Simulation summary

Formula  Symmetry  expt.  Theory  Compression modulus [GPa]
IrY2CaO6  P21/c, monoclinic  -  r²SCAN  148
Ir6VTi  P4/mmm, tetragonal  -  r²SCAN  335
U2O(PO4)2  Cmce  -  r²SCAN+U  133
TaMo3Se2S6  Pmm2  -  r²SCAN+rVV10  56
MgTi2O5  C2/c  MgTi2O5 (alloy, Cmcm): bulk modulus 158 GPa (high-pressure single-crystal X-ray diffraction)  r²SCAN  177
CaTi3Bi4  Fmmm  -  r²SCAN  61
ErCoGe  Pnma  -  r²SCAN  101
NaBiSe2O8  C2/m, monoclinic  -  r²SCAN  27
Cu5GaAl2  I4/mmm  -  r²SCAN  143
C8H9NS  P21/c, monoclinic  -  r²SCAN+rVV10  13
In2Ag2Te3Se  C2, monoclinic  -  r²SCAN+rVV10  46
SmNiAs  P-6m2  -  r²SCAN  114
Ru4ThB4  I41/acd, tetragonal  -  r²SCAN  265
NbTa  Cmmm, orthorhombic  -  r²SCAN  189
Al2Ni4Ca3  C2/m, monoclinic  -  r²SCAN  69
W2Ti2C3  C2/m, monoclinic  -  r²SCAN  262
D024 Pd3Th  -  -  r²SCAN  149
LiO2  Pbca  -  r²SCAN  44
Ti6MoZn5  Cmmm  -  r²SCAN  132
C2H12BI3N2  P21/m, monoclinic  -  r²SCAN+rVV10  11
V6ScGe6  P6/mmm, hexagonal  -  r²SCAN  154
SnAu2Cs2S4  Fddd, orthorhombic  -  r²SCAN+rVV10  20
TiTa3Al2C2  P3m1  -  r²SCAN  192
Cu2BiYO2S2  P4mm, tetragonal  -  r²SCAN  97